hexagonal CoCu in P-6m2, -0.8% (11-20) biaxial strain by GGA-PBEsol => magnetic moment 0.8 μB per atom
monoclinic AsVSe2Te2 in P2/m, lattice fixed to that of SbVSe2Te2 by PBE+D3(BJ) => magnetic moment 0.0 μB per atom
cubic LaFeO3 in Pm-3m, pressure: 7.5 GPa by r2SCAN meta-GGA (remark: doubtful) => magnetic moment 0.8 μB per atom; vs experiment: LaFeO3 (orthorhombic perovskite, Pnma) at ambient pressure: saturation moment per atom = 0.0088 μB (single crystal, in a saturating field, weak ferromagnetic moment of canted antiferromagnet)
orthorhombic Be2Cr2Co in Pnnm by GGA-PBE => magnetic moment 0.0 μB per atom
hexagonal MoReTe4 in P-6m2 by GGA-PBE => magnetic moment 0.0 μB per atom
rhombohedral Mn2Fe4CdPb in R-3m by DFT-LDA => magnetic moment 1.7 μB per atom
monoclinic Ag5CrSi2O8 in C2 by r2SCAN meta-GGA => magnetic moment 0.2 μB per atom
Ni in Fm-3m by r2SCAN meta-GGA => magnetic moment 0.7 μB per atom; vs experiment: saturation moment per atom = 0.61 μB (fcc)
orthorhombic ZnCrTe2 in Pmmm by GGA-PBEsol (remark: not the ground state) => magnetic moment 0.0 μB per atom
tetragonal MnFe2Al in I4/mmm, +1% (100) biaxial strain by GGA-PBEsol => magnetic moment 0.0 μB per atom; vs experiment: unstrained MnFe2Al (L2_1, Fm-3m): saturation moment per atom = 0.395 μB
cubic perovskite PbVO3, spins antiparallel between neighbouring (111) planes by r2SCAN meta-GGA => magnetic moment 0.0 μB per atom
orthorhombic VW2NbS8 in Pmm2, +2% axial strain along [100] at fixed cross-section by GGA-PBE => magnetic moment 0.1 μB per atom
Co2AgAl in Fm-3m by GGA-PBE => magnetic moment 0.5 μB per atom
orthorhombic Ti4Cr4CN7 in Amm2 by BLYP (remark: doubtful) => magnetic moment 0.6 μB per atom
cubic MnSi in F-43m by DFT-LDA => magnetic moment 1.1 μB per atom; vs experiment: MnSi (phase not stated): saturation moment per atom = 0.2 μB (spontaneous moment from magnetization)
tetragonal Fe3Co2Cu7 in P-4m2 by RPBE => magnetic moment 1.0 μB per atom
tetragonal Pb2BiVO6 in P4/mmm by GGA-PBE (remark: not the ground state) => magnetic moment 0.1 μB per atom
Ba2RuTaO6 in P4/mmm by GGA-PBEsol => magnetic moment 0.1 μB per atom
orthorhombic BaMnPbBi in Imm2 by r2SCAN meta-GGA => magnetic moment 0.0 μB per atom
orthorhombic Cr3Si4As2 in C222 by DFT-LDA => magnetic moment 0.1 μB per atom
orthorhombic MnFe2Co3 in Cmmm by GGA-PBEsol => magnetic moment 2.3 μB per atom
cubic perovskite SrCoO3 by LAK => magnetic moment 0.6 μB per atom; vs experiment: saturation moment per atom = 0.5 μB (cubic perovskite)
orthorhombic AuFeSe2 in Amm2 by GGA-PBE => magnetic moment 0.8 μB per atom
orthorhombic GdScO3 in Pnma by SCAN => magnetic moment 1.4 μB per atom
tetragonal Fe5PtNi4 in P4/mmm by r2SCAN meta-GGA => magnetic moment 1.8 μB per atom
tetragonal NiP2F12 in I-42d by PBE+U => magnetic moment 0.1 μB per atom
cubic MoAl2 in Fm-3m by GGA-PBE (remark: doubtful) => magnetic moment 0.4 μB per atom
monoclinic Fe4CoPd in Pm by GGA-PBEsol => magnetic moment 2.1 μB per atom
cubic MnSO4 in F-43m, pressure: 1.5 GPa by GGA-PBEsol => magnetic moment 0.8 μB per atom
orthorhombic Na2Li3MnO4 in Aea2 by PBE+U => magnetic moment 0.4 μB per atom
cubic Mo2Co in Fm-3m by r2SCAN meta-GGA (remark: not the ground state; doubtful) => magnetic moment 0.5 μB per atom
orthorhombic MnS2 in Pnma by GGA-PBEsol => magnetic moment 0.0 μB per atom